Computed values

MnO2 (space group Pmmn)
functional: DFT-PBE
atomic volume: 12 Å3/atom
lab value: MnO2 (P42/mnm): volume 9.21 Å³/atom (diffraction)

Rb2TiSb2S6 (space group P-3)
functional: DD-r2SCANH with spin-orbit coupling
computed band gap Eg: 1.8 eV

NaNiSe (space group P4/nmm)
functional: r2SCAN+rVV10
E_f: -0.6 eV per atom

NaMnCd3P3 (space group R3m)
functional: r2SCAN+rVV10
largest atomic magnetic moment: 4.00 μ_B
magnetic polarization J: 0.00 T
energy of the lowest non-ferromagnetic order relative to the ferromagnetic state: -338.1 meV per magnetic atom

La2HgF8 (space group Immm)
functional: DFT (r2SCAN)
volumetric mass density: 7.29 g/cm³
ΔE vs. competing phases: 83 meV/atom
crystal binding energy relative to isolated atoms: 5.03 eV per atom

SrGeOsO5 (space group C2/c)
functional: DFT (r2SCAN)
atomic volume: 13 Å3/atom

NaNbO2 (space group P-6m2)
functional: hybrid DFT (HSE06)
computed min. direct gap: 2.40 eV

Sr2MnCrO6 (space group P4/mmm)
functional: r2SCAN+U
magnetization M: 0.0 μB/atom